Calculated properties

LDA gives ordered Mg0.5Cd0.5S in P4/mmm (in the unit cell of MgCdSe2) an elastic constant C44 of 39.10 GPa, a Poisson's ratio (Hill average) of 0.235, a longitudinal speed of sound in a polycrystal of 4.607 km/s, a transverse speed of sound in a polycrystal of 2.710 km/s and an elastic Debye temperature of 325.4 K. PBEsol predicts that RuAl2 in Fm-3m has an elastic constant C44 of 41.82 GPa, a Poisson's ratio (Hill average) of 0.358, a longitudinal speed of sound in a polycrystal of 6.035 km/s, a transverse speed of sound in a polycrystal of 2.837 km/s and an elastic Debye temperature of 374.6 K. In the lab, RuAl2 (orthorhombic TiSi2 type, Fddd) shows a Debye temperature of 520 K (ceramic, from elastic constants, ultrasonic pulse echo). PET-OMat-S (machine-learned potential) predicts that Li2TlAsS4 in I-42m has an elastic constant C44 of 11.08 GPa, a Poisson's ratio (Hill average) of 0.311, a longitudinal speed of sound in a polycrystal of 3.384 km/s, a transverse speed of sound in a polycrystal of 1.772 km/s and an elastic Debye temperature of 206.5 K. PET-MAD-S 1.6+D3(BJ) (machine-learned potential) gives As2S2Se in R-3m an elastic constant C44 of 18.94 GPa and a Poisson's ratio (Hill average) of 0.277. PET-OMat-S (machine-learned potential) predicts that V2Ta4C3N3 in P3m1 has an elastic constant C44 of 135.4 GPa, a Poisson's ratio (Hill average) of 0.264, a longitudinal speed of sound in a polycrystal of 6.792 km/s, a transverse speed of sound in a polycrystal of 3.846 km/s and an elastic Debye temperature of 581.6 K. PET-OMAD-S (machine-learned potential) predicts that Ba2AlO4 in I4/mmm has an elastic constant C44 of 41.35 GPa, a Poisson's ratio (Hill average) of 0.301, a longitudinal speed of sound in a polycrystal of 5.216 km/s, a transverse speed of sound in a polycrystal of 2.784 km/s and an elastic Debye temperature of 380.2 K. PET-OMat-S (machine-learned potential) gives CoIrAgAl3 in I4/mmm an elastic constant C44 of 65.95 GPa, a Poisson's ratio (Hill average) of 0.320, a longitudinal speed of sound in a polycrystal of 5.012 km/s, a transverse speed of sound in a polycrystal of 2.578 km/s and an elastic Debye temperature of 355.6 K. PBEsol gives B2 PdAl in Pm-3m an elastic constant C44 of 89.22 GPa, a Poisson's ratio (Hill average) of 0.354, a longitudinal speed of sound in a polycrystal of 5.588 km/s, a transverse speed of sound in a polycrystal of 2.658 km/s and an elastic Debye temperature of 368.5 K.